Simulation summary

Within GW (G0W0 from PBE), ordered Zr0.5Ti0.5O2 in P-4m2 (external pressure of 5 GPa) is found to have a theoretical minimum vertical band gap of 3.952 eV. Experimentally, Zr0.5Ti0.5O2 (alloy, Pbcn) at ambient pressure has a band gap of 3.65 eV (diffuse reflectance at room temperature).
Within DFT (r2SCAN), Cl2F3Li5 in R-3m is found to have a theoretical minimum vertical band gap of 5.579 eV.
ordered Sc0.6Ga0.2Al0.2N in Cm was studied in DFT (LDA), where its theoretical minimum vertical band gap equals 1.368 eV.
Within mBJ, yttrium niobate in P2/c (relaxed from the Pc structure) is found to have a theoretical minimum vertical band gap of 4.430 eV. In experiments on YNbO4 (C2/c), the band gap is 4.1 eV (powder, absorption edge and luminescence excitation).